When a neutral Ca vacancy in Ca2PbI6 in P-31m (27-atom cell) is calculated with DFT (LDA), the calculated width of the largest electronic gap close to E_F is 3.090 eV and the calculated E_LUMO − E_HOMO is 0.000 eV.

We ran DFT (r2SCAN) on ordered In0.5Ga0.5P in P1, triclinic and found that its calculated width of the largest electronic gap close to E_F is 1.464 eV and its calculated E_LUMO − E_HOMO is 1.464 eV. When In0.5Ga0.5P (alloy, F-43m) is measured, the band gap is 1.98 eV.

We ran hybrid DFT (HSE06) on substitutional rhodium on the indium site in wurtzite InN in P63mc, hexagonal (1 in 18) (remark: doubtful) and found that its calculated width of the largest electronic gap close to E_F is 0.529 eV. In the lab, undoped InN (P63mc) shows a band gap of 0.7 eV (photoluminescence).

When substitutional copper on the cadmium site in ordered Mg0.5Cd0.5Se0.75Te0.25 in C2, monoclinic (12.5% Cu) is calculated with hybrid DFT (HSE06), the calculated width of the largest electronic gap close to E_F is 1.356 eV, the calculated E_LUMO − E_HOMO is 0.801 eV, the total magnetic moment per cell is 1 μB and the maximum local spin moment is 0.390 μB.

When Cu2SiSe3 in Cmc21, orthorhombic is calculated with hybrid DFT (HSE06), the calculated width of the largest electronic gap close to E_F is 1.715 eV and the calculated E_LUMO − E_HOMO is 1.715 eV.

When Sn2F3Cl in P213 is calculated with DFT (LDA), the calculated width of the largest electronic gap close to E_F is 3.383 eV and the calculated E_LUMO − E_HOMO is 3.383 eV.

When substitutional arsenic on the selenium site (site 2 of 3) in Cd7Se6Te in I-4m2, tetragonal (1 in 12) is calculated with hybrid DFT (HSE06), the calculated width of the largest electronic gap close to E_F is 1.085 eV and the calculated E_LUMO − E_HOMO is 0.000 eV.

We ran evGW0@r2SCAN on substitutional mercury on the zinc site (site 5 of 5) in CdZn5Se4Te2 in Cm, monoclinic (1 in 15) and found that its calculated width of the largest electronic gap close to E_F is 1.618 eV and its calculated E_LUMO − E_HOMO is 1.618 eV.

We ran hybrid DFT (HSE06) on substitutional mercury on the boron site in BaB2VO6 in R-3, rhombohedral (1 in 8) (remark: doubtful) and found that its calculated width of the largest electronic gap close to E_F is 1.972 eV.

When InHS in P-1, triclinic is calculated with DD-PBE0, the calculated width of the largest electronic gap close to E_F is 3.007 eV and the calculated E_LUMO − E_HOMO is 3.007 eV.

We ran SCAN0 on a neutral Se-on-S antisite (site 1 of 3) in Pt4S3Se4Te in Cm (24-atom cell) (remark: doubtful) and found that its calculated width of the largest electronic gap close to E_F is 0.906 eV and its calculated E_LUMO − E_HOMO is 0.906 eV.

When a neutral aluminum self-interstitial in Ga2Al5P7 in Imm2, orthorhombic (28-atom cell) is calculated with vdW-DF3-opt1, the calculated width of the largest electronic gap close to E_F is 0.700 eV and the calculated E_LUMO − E_HOMO is 0.000 eV.